monoclinic NbTiN2 (P2/m) was studied in PET-OMat-S (machine-learned potential), where its mean atomic volume equals 10.3 Å³ per atom.
MoTiC2 (P63mc) (at 6 GPa) was studied in DFT (PBE), where its mean atomic volume equals 11.5 Å³ per atom.
Within RPBE, FeB-type titanium monosilicide (Pnma) is found to have an average DOS within approximately ±0.2 eV of the Fermi level of 0.961 states/eV per atom.
Within DFT (PBE), orthorhombic W4Ti3 (Fmmm) ([001] axis strained uniaxially by +0.8%) is found to have a longest Ti–neighbour distance in the first coordination sphere of 3.385 Å and a mean strain normal to the load axis of -0.251 %.
brookite TiO2 (Pbca) (-2% uniaxial strain along [001]) was studied in PET-OMAD-S (machine-learned potential), where its strain energy equals 2.602 meV atom⁻¹ and its σ (uniaxial, tension positive) equals -3.941 GPa.
Within DFT (PBE), monoclinic Pb4S2SeTe (P2/m) (-1% equibiaxial strain in (001)) is found to have a mean atomic volume of 29.5 Å³ per atom.
tetragonal Hf2SrBaO6 (P4/mmm) (lattice fixed to that of BaSrTi2O6) was studied in DFT (PBEsol), where its frequency of the lowest Γ-point optical mode (negative values denote imaginary frequencies) equals -164.0 cm-1, its average ε∞ equals 4.647, its direction-averaged n(0) equals 2.156 and its signed birefringence (nε − nω) equals 0.001.
Within SevenNet-l3i5 (machine-learned potential), SnZrO3 (P4mm) is found to have an E_form of -2.36 eV per atom.
Within DFT (r2SCAN), SiGe (P3m1) is found to have a compression modulus of 85 GPa.
monoclinic Au5In3O4 (C2/m) (external pressure of 5 GPa) was studied in MACE-MPA-0 (machine-learned potential), where its mean atomic volume equals 17.9 Å³ per atom.
monoclinic SnSiGe2 (C2/m) (+1% equibiaxial strain in (001)) was studied in vdW-DF-C09, where its calculated electronic band gap equals 0.00 eV.
Within PET-OMat-S (machine-learned potential), C14 Mn2Ti (+2% equibiaxial strain in (0001)) is found to have a mean atomic volume of 12.9 Å³ per atom. Experiment gives unstrained Mn2Ti (P63/mmc) a volume of 13.38 Å³/atom (diffraction).
Within SevenNet-l3i5 (machine-learned potential), LaScIn6 (P4/mmm) is found to have an E_form of -0.42 eV per atom.
Within rev-vdW-DF2, PtOSe (P3m1) (remark: doubtful: the gap is so narrow that the bands may be crossed or inverted) is found to have a calculated lowest direct bandgap of 0.914 eV.
tetragonal Sn2Si3Ge5 (I-4m2) ([110] axis strained uniaxially by -2.4%) was studied in SevenNet-l3i5 (machine-learned potential), where its strain energy equals 2.813 meV atom⁻¹ and its σ (uniaxial, tension positive) equals -1.486 GPa.
NiIn2TiO6 (P-6m2) was studied in DFT-LDA, where its mean atomic volume equals 11.2 Å³ per atom.
SnGe7 (R3) was studied in GFN1-xTB (tight binding), where its mean atomic volume equals 22.7 Å³ per atom.
Au2Sn (P63/mmc) was studied in DFT (PBEsol), where its calculated electronic band gap equals 0.00 eV.
Within DFT (PBEsol), NaCl-type barium monotelluride (ε = +3.6% along [001], all other strain components zero) (remark: without LO-TO splitting) is found to have a maximum zone-center phonon frequency (no LO-TO splitting) of 98 cm-1.
2H-WTe2 (P63/mmc) was studied in vdW-DF-C09 (remark: without LO-TO splitting), where its maximum zone-center phonon frequency (no LO-TO splitting) equals 248 cm-1.
cubic ZrPbMg2O6 (Fm-3m) was studied in MACE-MPA-0 (machine-learned potential), where its E_form equals -1.78 eV per atom.
A nanosheet of hafnium nitride bromide (HfNBr) was studied in DFT (PBE) (remark: without LO-TO splitting), where its maximum zone-center phonon frequency (no LO-TO splitting) equals 665 cm-1.
Within DFT (PBEsol), KCaCO3F (P-6m2) (-3.6% biaxial strain in the (0001) plane, other dimensions held) is found to have an average distance from each atom to its closest neighbor of 1.756 Å, a smallest first-neighbour distance of oxygen of 1.287 Å and a longest O–neighbour distance in the first coordination sphere of 1.287 Å.
B5AlSb6 (Cm) was studied in DFT (PBEsol), where its E_form equals 0.39 eV per atom.
Within rev-vdW-DF2, SnGe3S4 (Pm) (remark: doubtful) is found to have an electron effective mass m* of 0.25 m_e.
cubic RhRu3N (Pm-3m) was studied in DFT (PBE), where its mean atomic volume equals 12.8 Å³ per atom.
Within LAK, orthorhombic NbW2TiC4 (Pmm2) is found to have a mean atomic volume of 11.1 Å³ per atom.
Within DFT (PBEsol), orthorhombic Fe2Mn2N (Cmmm) is found to have a mean atomic volume of 10.1 Å³ per atom.
orthorhombic Nb2HfCN2 (Imm2) ([010] axis strained uniaxially by +1.2%) was studied in DFT (PBEsol), where its average DOS within approximately ±0.2 eV of the Fermi level equals 0.322 states/eV per atom, its strain energy equals 2.994 meV atom⁻¹ and its σ (uniaxial, tension positive) equals 7.175 GPa.
Within MACE-MPA-0 (machine-learned potential), half-Heusler titanium cobalt antimonide (F-43m) (remark: without LO-TO splitting) is found to have a maximum zone-center phonon frequency (no LO-TO splitting) of 232 cm-1. When it is measured, the highest zone-centre phonon is 264 cm⁻¹ (half-Heusler, 300 K, Raman spectroscopy).
rhombohedral MnCdO2 (R-3m) (+2.4% equibiaxial strain in (0001)) was studied in DFT (PBE), where its a equals 3.342 Å, its c-axis lattice parameter equals 15.67 Å, its D_calc equals 6.551 g/cm3, its average distance from each atom to its closest neighbor equals 2.296 Å, its smallest first-neighbour distance of manganese equals 2.260 Å and its longest Mn–neighbour distance in the first coordination sphere equals 2.260 Å.
tetragonal Ni4PtRuSi6 (I-42m) was studied in DFT-LDA, where its average DOS within approximately ±0.4 eV of the Fermi level equals 0.477 states/eV per atom.